DFT results

We ran r2SCAN meta-GGA on Nb12O29 (C2/m) (+0.8% biaxial strain in the (100) plane) and found that its cell length a is 20.75 Å, its cell length b is 3.847 Å, its c-axis length is 15.89 Å, its mass per unit volume is 4.515 g/cc, its average nearest-neighbor distance ⟨dNN⟩ is 1.870 Å and its shortest O nearest-neighbour distance is 1.754 Å. When Nb12O29 (C2/m) is measured, a = 20.717 Å (diffraction, on the paper's own axes).